Calculated properties

[DFT (PBEsol)] PtPd3 [P-6m2], on the lattice of PtAu3: electrical resistivity at 300 K = 32.8 μΩ·cm
[SevenNet-0 (machine-learned potential)] orthorhombic LaPd₂Pt₂Ag [Imm2]: G_H = 41.07 GPa, VRH Young's modulus = 112.1 GPa, ν (Hill average) = 0.365, polycrystalline longitudinal sound velocity = 3.939 km/s, speed of sound (shear waves, polycrystal) = 1.818 km/s, θ_D from the mean sound velocity = 228.8 K
[HSE12s+SOC] rhombohedral BaPtZnIn [R3m], uniaxially strained by +1.5% along [0001]: density of states within about 0.2 eV of the Fermi energy = 0.450 states/eV per atom, mean Fermi velocity ⟨v_F⟩ = 5.184 10⁵ m/s
[HSE06 hybrid DFT] TiAg3 [P63/mmc], -1% biaxial strain in the (0001) plane (remark: doubtful): ΔE vs. the undeformed cell = 2.096 meV per atom, direction-averaged in-plane stress σ_ip (positive for tension) = -1.894 GPa
[optPBE-vdW] tetragonal NbFeNiSi₂ [I4̄m2]: density of states within about 0.2 eV of the Fermi energy = 0.609 states/eV per atom, G_H = 90.57 GPa, VRH Young's modulus = 234.8 GPa, elastic stiffness constant C11 = 292.4 GPa, elastic stiffness constant C12 = 142.3 GPa, elastic stiffness constant C13 = 133.6 GPa
[r2SCAN meta-GGA] CoIrNi4Cu2 [I4/mmm]: density of states within about 0.4 eV of the Fermi energy = 0.813 states/eV per atom, spin polarization around the Fermi energy = -45.04 %, highest phonon frequency at q = 0 for the cell used in the calculation = 278.3 1/cm, largest local spin magnetic moment μ_spin = 2.059 μB, alloy formation enthalpy from the P4/mmm parent compounds CoNi₂Cu and IrNi₂Cu = -24.66 meV per atom
[DFT (PBEsol)] scheelite-type LuVO₄: formation energy = -3.02 eV atom⁻¹
[r2SCAN meta-GGA] Si2C [I-4m2]: cell volume per atom = 13.0 Å^3/atom
[r2SCAN meta-GGA] rhombohedral NaRb₂TlF₆ [R3̄], (0001) biaxial strain, ε = -1.5%: static dielectric constant ε_0 = 8.9
[DFT (PBEsol)] hexagonal NaCdAs [P6̄m2] (remark: without LO-TO splitting): highest-frequency Γ mode without LO–TO splitting = 212 1/cm
[mBEEF] rhombohedral Ba₂OsBiO₆ [R3̄], pressure: 3 GPa (remark: not the ground state): cell volume per atom = 15.1 Å^3/atom
[DFT (PBEsol)] tetragonal Cu₄TiTe₄ [I4̄2m]: formation energy = -0.26 eV atom⁻¹
[PET-OMAD-S (machine-learned potential)] SrCuH3 [Cmc21]: cell volume per atom = 11.9 Å^3/atom
[PET-OMAD-S (machine-learned potential)] monoclinic TiSiC₂ [Cm]: formation energy = -0.07 eV atom⁻¹
[HSE06 hybrid DFT] orthorhombic SnGe₄Si [Imm2], pressure: 3 GPa: calculated smallest direct gap = 0.662 eV
[vdW-DF2] tetragonal ordered Pt₄CoZn₀.₅Hg₀.₅ [I4/mmm]: magnetic moment = 0.45 μB per atom
[PET-MAD-S 1.6 (machine-learned potential)] tetragonal ScPdCu [I4mm]: lowest optical-branch frequency at the BZ center (negative for an imaginary mode) = 136.3 1/cm
[r2SCAN meta-GGA] trigonal InAl₂N₃ [P3̄m1], uniaxially strained by +3% along [11̄00]: ΔE vs. the undeformed cell = 9.395 meV per atom, uniaxial stress (tension positive) = 10.02 GPa
[HISS] orthorhombic LaGaSe₂ [Pmn2₁]: speed of sound (shear waves, polycrystal) = 2.510 km/s, θ_D from the mean sound velocity = 283.8 K
[r2SCAN meta-GGA] rhombohedral ScPt₂Ga₄ [R3̄m]: density of states within about 0.2 eV of the Fermi energy = 0.200 states/eV per atom
[HSE06 hybrid DFT] rhombohedral ordered PbS₀.₂₅Se₀.₅Te₀.₂₅ [R3m], (112̄0) biaxial strain, ε = +1.5%: c-axis lattice parameter = 43.65 Å, mass density = 7.812 g/cc, mean nearest-neighbour distance = 2.978 Å, d_min(S–first shell) = 2.876 Å, longest S–X distance (X = first-shell neighbor) = 3.233 Å, out-of-plane strain normal to (112̄0) = -0.964 %
[HSE06 hybrid DFT] hexagonal LaRu₃B₂ [P6/mmm]: calculated energy gap = 0.00 eV
[DFT-LDA] tetragonal ordered Mg₀.₅Cd₀.₅Sc₄Zr [I4/mmm] (remark: doubtful: it includes the strain energy of another functional's geometry): alloy formation enthalpy from the P4/mmm parent compounds MgSc₄Zr and CdSc₄Zr = -5.676 meV per atom
[HSE06 hybrid DFT] tetragonal LaYCdZn [P4mm]: density of states within about 0.2 eV of the Fermi energy = 0.835 states/eV per atom, mean Fermi velocity ⟨v_F⟩ = 2.682 10⁵ m/s, G_H = 25.32 GPa, VRH Young's modulus = 65.15 GPa, elastic stiffness constant C11 = 67.45 GPa, elastic stiffness constant C12 = 40.68 GPa
[r2SCAN meta-GGA] trigonal BeZn₅S₄Se₂ [P3m1]: static dielectric constant ε_0 = 8.6
[MACE-MPA-0 (machine-learned potential)] tetragonal TaAs [I4₁md]: cell volume per atom = 17.5 Å^3/atom
[r2SCAN+D3(BJ)-ATM] TiO₂-II [Pbcn], shear strain of +5.4% between the [001] and [100] directions (remark: without LO-TO splitting): highest-frequency Γ mode without LO–TO splitting = 827 1/cm; vs observed: unstrained TiO2 (rutile, P42/mnm): highest zone-centre phonon = 826 cm⁻¹ (Raman)
[DFT (PBEsol)] cubic ReO₃, uniaxially strained by +0.5% along [111]: cell volume per atom = 13.2 Å^3/atom; vs observed: unstrained ReO3 (Pm-3m): volume = 13.02 Å³/atom (diffraction)
[PET-OMAD-S (machine-learned potential)] cubic Rb₂AgInF₆ [Fm3̄m]: cell volume per atom = 17.6 Å^3/atom
[G0W0+BSE] monoclinic CsBr₂ [C2/m]: lowest direct exciton binding energy = 1.730 eV
[r2SCAN meta-GGA] Bi3PS2 [Immm]: lowest optical-branch frequency at the BZ center (negative for an imaginary mode) = -31.55 1/cm
[r2SCAN meta-GGA] monoclinic ordered Si₁.₅Ge₀.₅C₃ [Cm], (100) biaxial strain, ε = -1.5% (remark: without LO-TO splitting): highest-frequency Γ mode without LO–TO splitting = 985 1/cm